Calculated properties

crystal, space group, case, functional, remark, result, measured
LuMo6S8, "R-3, rhombohedral", under biaxial strain of +2.4% in the (0001) plane, LDA, -, energy relative to the unstrained structure 9.133 meV/atom; mean biaxial stress (tension positive) 3.601 GPa, -
γ-Zn3P2O8, -, -, LDA, -, electron band mass 0.42 m0, -
FeCoPtNi, "Pmmm, orthorhombic", under biaxial strain of -0.8% in the (001) plane, PW91, -, theoretical band gap 0.0 eV, -
Mg2MnGaO5, "Ima2, orthorhombic", -, PBE+U, -, average volume per atom 11 Å^3/atom, -
LaH2F, "P6/mmm, hexagonal", "uniaxially strained by +2% along [11-20], zero transverse strain", PBEsol, -, energy relative to the unstrained structure 1.907 meV/atom; uniaxial normal stress (compression negative) 2.060 GPa, -
t-ZrO2, -, sheared by +1.5% between the [001] and [100] axes, GW (G0W0 from PBE), -, theoretical lowest direct bandgap 5.584 eV, "ZrO2 (tetragonal, P42/nmc): smallest direct gap 5.87 eV (film, nanostructure, 5 nm layers in Al2O3 nanolaminate, Al2O3 absorption subtracted, optical transmission and reflection)"
Cd4HfSnO8, "P2/m, monoclinic", pressurized to 7.5 GPa, SevenNet-l3i5 (machine-learned potential), -, average volume per atom 13 Å^3/atom, -
TlBr, -, ultrathin sheet, LDA, -, ionization potential (IP) 5.3 eV, -
cubic perovskite KPbBr3, Pm-3m, -, PBEsol, -, average volume per atom 40 Å^3/atom, -
Sn3SiC4, P-43m, -, HSE06, -, theoretical lowest direct bandgap 2.424 eV, -
ordered MoS1.5Se0.5, "P3m1, trigonal", "uniaxially strained by +1% along [11-20], zero transverse strain", PBE+D3(BJ), -, mean nearest-neighbour distance 2.421 Å; smallest first-neighbour distance of molybdenum 2.396 Å; longest Mo–neighbour distance in the first coordination sphere 2.523 Å, -
rock-salt BaS, Fm-3m, +1% uniaxial strain along [110], PET-OMAD-S (machine-learned potential), -, average volume per atom 32 Å^3/atom, unstrained BaS (Fm-3m): volume 32.58 Å³/atom (diffraction)
LiPN2, I-42d, "-1.5% biaxial strain in the (001) plane, other dimensions held", optB88-vdW, -, harmonic average of the effective mass of holes over crystal directions 1.317 m0; energy relative to the unstrained structure 4.259 meV/atom; mean biaxial stress (tension positive) -4.723 GPa, -
HfZrVTe6, P3m1, +3% uniaxial strain along [1-100], PBE+D3(BJ), -, average volume per atom 27 Å^3/atom, -
half-Heusler TiNiSn, F-43m, -, GW (G0W0 from PBE), -, theoretical lowest direct bandgap 1.581 eV, -
AuIn3Sn4, C2/m, -, PBE, -, density of states within about 0.2 eV of the Fermi energy 0.473 states/eV per atom, -
Sc5Al2N7, "C2/m, monoclinic", -, SevenNet-l3i5 (machine-learned potential), without LO-TO splitting, highest optical phonon frequency at Γ 738 cm-1, -
Pb3HfNb2O9, "Cmmm, orthorhombic", under biaxial strain of -1.2% in the (001) plane, r2SCAN, -, lattice parameter along the a axis 5.717 Å; lattice parameter b 17.05 Å; length of lattice vector c 4.109 Å; crystallographic density Dx 9.367 g/cm^3; mean nearest-neighbour distance 2.178 Å; smallest first-neighbour distance of hafnium 2.044 Å, -
SnO, -, "ultrathin sheet, uniaxial Δa/a0 = +4.8%, with a the shortest lattice vector", PBE, without LO-TO splitting, highest optical phonon frequency at Γ 509 cm-1, -
ordered ZnS0.5Se0.5, "P-4m2, tetragonal", -, PBEsol+D3(BJ), -, average volume per atom 21 Å^3/atom, -
TaVWC2, "R3m, rhombohedral", -, PBEsol, -, (ρλ)_c 6.436 10⁻¹⁶ Ω m², -
LiPt4Au2Cd, "Pmmm, orthorhombic", under biaxial strain of +1.2% in the (001) plane, LDA, -, lattice parameter along the a axis 2.807 Å; lattice parameter b 5.576 Å; length of lattice vector c 7.894 Å; crystallographic density Dx 17.39 g/cm^3; mean nearest-neighbour distance 2.744 Å; smallest first-neighbour distance of platinum 2.715 Å, -
ordered Cd0.5Mg0.5BrI, "Pmm2, orthorhombic", -, PBE+D3(BJ), doubtful, harmonic average of the effective mass of holes over crystal directions 1.281 m0, -
Mn4Al13Si4, "F-43m, cubic", -, PBE, -, lattice parameter along the a axis 10.80 Å, -